Within r2SCAN, Pt substituting for Ni in TiNi2Cu (space group P4/mmm) (25% Pt) is found to have a lattice constant a of 3.099 Å, a lattice constant c of 5.288 Å, a mean distance from the doped site to its 10 nearest neighbours of 2.604 Å and a change in volume per atom of 5.784 %. Within r2SCAN, Pb(In) (next to 8 In and 4 Y) in Y-Sc-In compound YScIn6 (space group P4/mmm, #123) (1 in every 24 substituted) is found to have a lattice constant a of 4.563 Å, a lattice constant c of 9.153 Å, a mean distance from the doped site to its 12 nearest neighbours of 3.289 Å and a change in volume per atom of 0.712 %. the Li-Cu-Sn compound Li2CuSn2 (space group I41/amd, #141) was studied in r2SCAN, where its lattice constant a equals 4.421 Å, its lattice constant c equals 19.27 Å, its density equals 5.551 g/cm³, its mean distance to the nearest neighbour equals 2.635 Å and its shortest distance between two atoms equals 2.624 Å. Experiment gives it a = 4.426, c = 19.409 Å (single crystal, single-crystal X-ray diffraction). Hg(Li) in rubidium lithium chromium oxide (RbLiCrO4) (space group P63, #173) (1 in every 6 substituted) was studied in r2SCAN, where its lattice constant a equals 5.476 Å, its lattice constant c equals 9.092 Å, its mean distance from the doped site to its 4 nearest neighbours equals 2.377 Å and its change in volume per atom equals 3.077 %. Within r2SCAN, Sn(As) in protactinium arsenide (Pa3As4) (space group I-43d, #220) (1 in every 16 substituted) is found to have a lattice constant a of 8.600 Å, a mean distance from the doped site to its 9 nearest neighbours of 3.115 Å and a change in volume per atom of 1.317 %. P substituting for S (site 1 of 2) in Ga8TeSe5S2 (space group P1) (1 in 4) was studied in r2SCAN+D3(BJ), where its lattice constant a equals 3.776 Å, its lattice constant b equals 6.530 Å, its lattice constant c equals 16.26 Å, its mean distance from the doped site to its 3 nearest neighbours equals 2.322 Å and its change in volume per atom equals -1.362 %. Within r2SCAN, CoCu4Al2 (space group I4mm) is found to have a lattice constant a of 2.655 Å and a lattice constant c of 24.84 Å. Hf(Nb) (site 5 of 7) in Nb-Pd compound Nb13Pd3 (space group Amm2, #38) (1 in every 26 substituted) was studied in r2SCAN, where its lattice constant a equals 6.628 Å, its lattice constant b equals 9.260 Å, its lattice constant c equals 9.136 Å, its mean distance from the doped site to its 14 nearest neighbours equals 3.038 Å and its change in volume per atom equals 0.533 %.